Task: estimate the DFT (r2SCAN) result for K2SiP2 (#72).
Answer: lowest Γ-point phonon frequency excluding acoustic modes (imaginary reported as negative) 86.71 cm-1, ε_∞ (isotropic average) 4.998 and n_∞ (orientational average) 2.236

Task: estimate the DFT (r2SCAN) result for MgIn2GeN4 (#121) ((100)-plane biaxial strain: -1.5%).
Answer: ΔE vs. the undeformed cell 3.778 meV atom⁻¹ and average in-plane stress (σ_xx + σ_yy)/2 (tensile > 0) -3.024 GPa

Q: What does optPBE-vdW give for LaScIn2O6 (#148) (remark: doubtful)?
A: The hole eff. mass (directional harmonic avg.) is 2.310 mₑ.

Task: estimate the DFT (PBEsol) result for ordered Hf0.5Zr0.5Zn (#225).
Answer: density of states N(E) averaged over approximately E_F ± 0.2 eV 0.254 states/eV per atom, ⟨v_F⟩ 3.989 10⁵ m/s, isotropically averaged Drude plasma energy 2.046 eV and direction-averaged ρλ 50.94 10⁻¹⁶ Ω m²

Q: What does DFT (r2SCAN) give for CsOsF6 (#166) (remark: without LO-TO splitting)?
A: The highest-frequency Γ mode without LO–TO splitting is 676 cm-1.

Q: What does rev-vdW-DF2 give for TaNbN (#129)?
A: The bulk modulus is 263 GPa.

Q: What does AM05 give for W2Ru (Cmmm)?
A: The density of states N(E) averaged over approximately E_F ± 0.2 eV is 0.807 states/eV per atom.

Q: What does WC give for BaCuAgVS4 (#5) (remark: doubtful: it includes the strain energy of another functional's geometry)?
A: The formation enthalpy is -0.95 eV per atom.

Task: estimate the PET-OMAD-S (machine-learned potential) result for C11b Ti2Pd.
Answer: mean atomic volume 15.5 A^3/atom
In experiments on it, the volume is 16.00 Å³/atom (diffraction).

Q: What does DFT (PBEsol) give for LaNi4Zn (#65) (same cell size and shape as LaPd4Zn) (remark: without LO-TO splitting)?
A: The highest-frequency Γ mode without LO–TO splitting is 190 cm-1.

Q: What does DFT (LDA) give for NbAuAl (#187)?
A: The density of states N(E) averaged over approximately E_F ± 0.2 eV is 0.639 states/eV per atom and the ⟨v_F⟩ is 2.900 10⁵ m/s.

Q: What does PET-MAD-S 1.6 (machine-learned potential) give for Hf3NbAl2C2 (#156)?
A: The formation enthalpy is -0.75 eV per atom.

Task: estimate the hybrid DFT (HSE06) result for TiIn3 (#139).
Answer: lowest Γ-point phonon frequency excluding acoustic modes (imaginary reported as negative) 81.13 cm-1

Task: estimate the PBEsol+SOC result for Sr2FeO2F2 (I4/mmm).
Answer: density of states N(E) averaged over approximately E_F ± 0.2 eV 0.330 states/eV per atom, largest atomic spin magnetic moment 2.943 μ_B and largest magnitude of the atomic orbital moment μ_L 0.043 μ_B

Q: What does hybrid DFT (HSE06) give for Sr2AuP (#225)?
A: The calculated direct gap E_g,dir is 1.308 eV.

Q: What does DFT (r2SCAN) give for TaPd2Pt (#123)?
A: The lowest Γ-point phonon frequency excluding acoustic modes (imaginary reported as negative) is 103.6 cm-1.